DFT results

BiSc2O2 (I4/mmm, no. 139) / r2SCAN+rVV10 / volume 16.9 Å³/atom
BaGd2Mn2O7 (P42/mnm) / r2SCAN / volume 12.8 Å³/atom; vs measured: volume 13.17 Å³/atom (diffraction)
spinel CdRh2O4 / PBEsol / volume 12.0 Å³/atom
Zr2BN (P4/mmm) / r2SCAN / volume 13.3 Å³/atom
SnSe2 (I-42d, no. 122) / r2SCAN+rVV10 / volume 30.5 Å³/atom; vs measured: SnSe2 (P-3m1): volume 25.64 Å³/atom (diffraction)
NiSb2O4 (P42/mbc) / r2SCAN / volume 15.0 Å³/atom; vs measured: volume 14.79 Å³/atom (diffraction)
BaCuSeF (P4/nmm) / r2SCAN+rVV10 / volume 20.1 Å³/atom
FeNi5Al2 (Pbam, no. 55) / r2SCAN / volume 11.2 Å³/atom
Ag2ZrF7 (Cmcm, no. 63) / r2SCAN+rVV10 / volume 14.8 Å³/atom
Sn7MoO16 (C2) / PBEsol / volume 11.9 Å³/atom
Cd2ZnSe3 (Cc, no. 9) / r2SCAN+rVV10 / volume 26.2 Å³/atom
Cu6GaO8 (Fm-3m, no. 225) / r2SCANh / volume 12.1 Å³/atom
Mn3OF5 (C2/m, no. 12) / r2SCAN+U / volume 12.5 Å³/atom
Sr2BeN2 (I4/mmm, no. 139) / HSE06 / volume 17.1 Å³/atom
CdGeTeO6 (P312, no. 149) / r2SCAN+rVV10 / volume 11.8 Å³/atom
ordered AlAs0.5P0.5 (P-4m2, no. 115) / HSE06 / volume 21.7 Å³/atom